First-principles data

Calculations on elemental iron (Fm-3m, cubic) with GGA-PBEsol (remark: doubtful) yield a calculated density of 9.264 g cm⁻³, an avg. NN distance r$_{NN}$ of 2.419 angstrom, a cell parameter a of 3.421 angstrom and an average Fe-site bond length (12 nearest neighbors) of 2.419 angstrom. In experiments on it, a = 3.6 Å (γ (fcc)). In experiments on Fe (Im-3m), the density is 7.87 g/cm³ (at STP).
With GGA-PBE, we obtain for FeNi (Fmmm, orthorhombic) a net magnetization of 1.6 μB per atom. Experiment gives Fe0.5Ni0.5 (alloy, Fm-3m) a saturation moment per atom of 1.69 μB (experimental value quoted from Swartzendruber et al.).
With vdW-DF-cx, we obtain for ordered W$_{0.5}$Mo$_{0.5}$ (Cmme, orthorhombic) (at 6 GPa) a wavenumber of the lowest-lying optical phonon at the Brillouin zone centre (negative if imaginary) of 107.8 cm-1.
With GGA-PBEsol, we obtain for rock-salt indium mononitride (Fm-3m, cubic) (at 6 GPa) (remark: without LO-TO splitting) a highest Γ-point phonon frequency of 310 cm-1. Measurements on InN (F-43m) find a highest zone-centre phonon of 457 cm⁻¹ (film, Raman scattering).